CH4N5Cl (Cc): theory against experiment

Volume. Calculations give 11.37 Å³/atom with r²SCAN+rVV10. Experiment gives 12.11 Å³/atom (diffraction).